crystal & symmetry & functional & volume [Å³ per atom] & experimental value \\
\hline
CeNa$_5$Se$_4$ & Immm & r²SCAN+rVV10 & 28 & - \\
ZnCu$_2$Fe & P4mm & r²SCAN & 12 & - \\
ordered CaTe$_{0.5}$Se$_{0.5}$ & P4/mmm & r²SCAN+rVV10 & 29 & - \\
Zn$_7$NiY$_2$ & P-4m2 & r²SCAN & 17 & - \\
AuIr$_2$Nb$_2$ & P4/mbm & r²SCAN & 17 & - \\
C26H26Br2N4O2 & P-1 & r²SCAN+rVV10 & 10 & volume = 10.23 Å³/atom (173 K, diffraction) \\
PbC$_2$O$_4$·2H$_2$O & Pnma & r²SCAN+rVV10 & 10 & volume = 10.96 Å³/atom (296 K, diffraction) \\
Ga$_3$PdZr$_2$ & P6$_3$/mmc & r²SCAN & 17 & - \\
MnRb$_2$SbF$_6$ & I4/mmm & r²SCAN+U & 19 & - \\
Sm(NO$_3$)$_3$·6H$_2$O & P-1 & r²SCAN+rVV10 & 9 & - \\
C14 Mn$_2$Nb & - & r²SCAN & 15 & - \\
ZnCs2Ge2O6 & C2221 & r²SCAN & 17 & - \\
C$_{12}$H$_{16}$Cl$_2$O$_3$S & P-1 & r²SCAN+rVV10 & 10 & - \\
K2S & P63/mmc & r²SCAN+rVV10 & 28 & K2S (Fm-3m): volume = 33.65 Å³/atom (diffraction) \\
Sc8CTe4Se3 & R-3m & r²SCAN & 22 & - \\
VMoNi4 & C2/m & r²SCAN & 12 & - \\
Pt$_4$Ba$_2$GeSb$_3$ & P-4m2 & r²SCAN & 23 & - \\
Zn$_3$Ba$_2$Ge$_5$ & Ibam & r²SCAN & 22 & - \\
AgH$_3$F$_4$ & R-3c & r²SCAN & 10 & - \\
Al$_5$Au$_3$Ca$_2$ & Cmc2$_1$ & r²SCAN & 19 & - \\
Cu$_2$Sr$_3$O$_4$Cl$_2$ & I4/mmm & r²SCAN & 16 & - \\
ZnFeY$_4$ & C2/c & r²SCAN & 26 & - \\
V2Ir9Zn & P4/mmm & r²SCAN & 14 & - \\
PtNiTeO$_6$ & P4$_2$nm & r²SCAN+U & 11 & - \\